MnCl2 [No. 12], substitutional oxygen on the chlorine site (OCl), 1 in every 24 substituted by DFT (LDA) => calculated maximum bandgap in the neighbourhood of the Fermi energy 1.173 eV, calculated occupied-unoccupied gap 0.414 eV
CdMgSSe [No. 160], neutral hydrogen interstitial (H_i), supercell size: 28 atoms by r2SCANh => calculated maximum bandgap in the neighbourhood of the Fermi energy 2.306 eV, calculated occupied-unoccupied gap 0.364 eV, total spin moment ms of the cell 1 μB, largest single-site spin moment (m_max) 0.095 μB
MgF2 [No. 74], neutral fluorine self-interstitial (F_i), supercell size: 24 atoms by HSE06@PBE => calculated maximum bandgap in the neighbourhood of the Fermi energy 5.344 eV, calculated occupied-unoccupied gap 3.284 eV, total spin moment ms of the cell 1 μB, largest single-site spin moment (m_max) 0.380 μB [experiment: undoped MgF2 (P42/mnm): band gap 12.2 eV]
Ba2HfZrO6 [No. 225], neutral hafnium-site vacancy (VHf), supercell size: 40 atoms by DFT-PBE => calculated maximum bandgap in the neighbourhood of the Fermi energy 3.607 eV, calculated occupied-unoccupied gap 0.000 eV
GeSi3O8 [No. 5] by hybrid DFT (HSE06) => calculated maximum bandgap in the neighbourhood of the Fermi energy 6.575 eV, calculated occupied-unoccupied gap 6.575 eV
Mg2TiGeO6 [No. 146], substitutional lithium on the magnesium site (LiMg) (site 1 of 2), 1 in every 8 substituted by vdW-DF-C09 => calculated maximum bandgap in the neighbourhood of the Fermi energy 3.150 eV, calculated occupied-unoccupied gap 0.000 eV
scheelite HfGeO4, substitutional niobium on the germanium site (NbGe), 1 in every 4 substituted by HSE03 => calculated maximum bandgap in the neighbourhood of the Fermi energy 3.293 eV, calculated occupied-unoccupied gap 1.600 eV, total spin moment ms of the cell 1 μB, largest single-site spin moment (m_max) 0.430 μB
spinel CoCr2O4 [No. 227] by revTPSS => calculated maximum bandgap in the neighbourhood of the Fermi energy 1.203 eV, calculated occupied-unoccupied gap 1.203 eV [experiment: band gap 2.5 eV (single crystal, 10 K, optical conductivity onset from reflectivity)]
W2S3Te [No. 156], neutral tellurium-site vacancy (VTe), supercell size: 24 atoms by HSE06@PBE => calculated maximum bandgap in the neighbourhood of the Fermi energy 0.998 eV, calculated occupied-unoccupied gap 0.998 eV
In2GaAlAs4 [No. 160] by hybrid DFT (HSE06) => calculated maximum bandgap in the neighbourhood of the Fermi energy 0.809 eV, calculated occupied-unoccupied gap 0.809 eV
hexagonal La2O3 [No. 164], substitutional strontium on the lanthanum site (SrLa), 1 in every 12 substituted by DFT-PBEsol => calculated maximum bandgap in the neighbourhood of the Fermi energy 3.891 eV, calculated occupied-unoccupied gap 0.000 eV [experiment: undoped La2O3 (P-3m1): band gap 6.0 eV (indirect, approximate)]
β-Ge3N4 [No. 176], substitutional aluminum on the germanium site (AlGe), 1 in every 12 substituted by DFT-PBE => calculated maximum bandgap in the neighbourhood of the Fermi energy 2.027 eV, calculated occupied-unoccupied gap 0.000 eV
CdIn2S4 [No. 141], substitutional selenium on the sulfur site (SeS), 1 in every 16 substituted by HSE06@PBE => calculated maximum bandgap in the neighbourhood of the Fermi energy 1.714 eV, calculated occupied-unoccupied gap 1.714 eV [experiment: undoped CdIn2S4 (Fd-3m): band gap 2.28 eV (300 K, indirect, absorption)]
Bi2O2Se [No. 139], substitutional lead on the bismuth site (PbBi), 10% Pb substitution by HSE06+D3(BJ) (remark: doubtful: the moment doesn't fit the electron count, so bands are partly filled on this k-mesh) => calculated maximum bandgap in the neighbourhood of the Fermi energy 1.008 eV, calculated occupied-unoccupied gap 0.000 eV, total spin moment ms of the cell 0.500 μB, largest single-site spin moment (m_max) 0.049 μB
InAlN2 [No. 122], substitutional lead on the indium site (PbIn), 1 in every 8 substituted by B3LYP (remark: doubtful) => calculated maximum bandgap in the neighbourhood of the Fermi energy 1.461 eV, total spin moment ms of the cell 0.500 μB, largest single-site spin moment (m_max) 0.084 μB [experiment: Al0.5In0.5N (alloy, wurtzite, P63mc): optical gap 2.56 eV (film, sputtered on sapphire, degenerate n-type 10^20-10^21 cm-3, Burstein-Moss shifted)]
BN [No. 119], biaxially strained by -2% in the (001) plane by DFT-PBE => calculated maximum bandgap in the neighbourhood of the Fermi energy 4.236 eV, calculated occupied-unoccupied gap 4.236 eV [experiment: unstrained BN (phase not stated): band gap 5.9 eV (298 K)]